DFT results

Calculations on Hf2Zr2AuCu (C2/m) (-3% biaxial strain in the (010) plane) with DFT-LDA yield a calculated band gap of 0.00 eV. Calculations on Zn₃Ge₃P₄F₄ (Imm2) with SevenNet-0 (machine-learned potential) (remark: doubtful: it relaxed to a cell whose proportions differ from the given one's by over 8%) yield a volume of 18.6 Å³ per atom. With PBE+D3(BJ), we obtain for Ti4Se3Te5 (Pm) (on the lattice of Mo4Se3Te5) a density of states within about 0.4 eV of the Fermi level of 0.511 states/eV per atom. Calculations on FeCo₃Ni₈O₁₆ (R3m) with PBE+U yield a lattice constant a of 5.863 Å and a lattice constant c of 28.71 Å. With DFT (PBE), we obtain for bcc Fe (remark: doubtful) a longitudinal speed of sound in a polycrystal of 6.091 km/s, a transverse speed of sound in a polycrystal of 3.222 km/s and an elastic Debye temperature of 477.6 K. Experimentally, it has a longitudinal speed of sound of 5960 m/s, a transverse speed of sound of 3.22 km/s (soft iron) and a Debye temperature of 460 K (α, calorimetric, specific heat). With r2SCAN meta-GGA, we obtain for LiV₇O₁₂ (C2/m) a magnetic moment of 0.03 μB per atom. Calculations on BaVS3 (P63/mmc) with r²SCAN+D3(BJ)-ATM yield a calculated band gap of 0.00 eV. Calculations on WSeS (P6̄m2) with GFN1-xTB (tight binding) yield a hole mass (harmonic mean over directions) of 0.723 m_e. With DFT (PBEsol), we obtain for WCr3N4 (P-6m2) (-1.6% biaxial strain in the (11-20) plane) (remark: doubtful) a density of states within about 0.2 eV of the Fermi level of 0.649 states/eV per atom. With r2SCAN meta-GGA, we obtain for Sn₃GeSi₂N₈ (Pm) (+1.5% biaxial strain in (100), no Poisson relaxation) (remark: doubtful) a hole mass (harmonic mean over directions) of 1.759 m_e. Calculations on ZrTiO₄ (P2₁/m) with PW91 yield a calculated band gap of 2.82 eV. When ZrTiO4 (alloy, Pbcn) is measured, the band gap is 3.65 eV (diffuse reflectance at room temperature). With DFT (PBEsol), we obtain for orthorhombic tridymite (SiO₂) (C222₁) ((001) in-plane biaxial strain of -1%) an energy relative to the unstrained cell of 0.922 meV/atom and a mean in-plane stress, positive in tension of -0.582 GPa.